First-principles data

crystal; symmetry; case; method; remark; enthalpy of formation [eV atom⁻¹]; measured
Na2PtS2; Immm; -; LDA; doubtful: it includes the strain energy of another functional's geometry; -0.93; -
BaPdBiSb; Cmcm; -; optB88-vdW; doubtful: it includes the strain energy of another functional's geometry; -0.61; -
MgSc5Zn4; P4/mmm; -; r²SCAN; -; -0.35; -
IrNi6Cu3Ag2; Immm; -; GGA-PBEsol; -; 0.19; -
silicon carbide (SiC); Cm; -; r²SCAN; doubtful: it includes the strain energy of another functional's geometry; 0.48; SiC (cubic, beta, F-43m): formation enthalpy = -0.338 eV/atom (298.15 K)
Rb2PbSnGeSe4; Cm; -; rMS-RPBEl; doubtful: it includes the strain energy of another functional's geometry; -0.64; -
In7GaSe8; Cm; sheet, 1 layer; LDA; doubtful: it includes the strain energy of another functional's geometry; -0.46; -
celestine (strontium sulfate); Pnma; -; MACE-MPA-0 (machine-learned potential); -; -2.40; formation enthalpy = -1450 kJ/mol (at 298 K)
Be2Zn4TeSe5; Cm; -; HSE06; -; -0.77; -
SrZrPd2; P4/mmm; -; mBEEF; doubtful: it includes the strain energy of another functional's geometry; -0.69; -
Mn3CoFe6Ni6; I4mm; -; MACE-MPA-0 (machine-learned potential); -; -0.01; -
Mg2AlGaTe2Se3; C2/m; -; BEEF-vdW; -; -0.73; -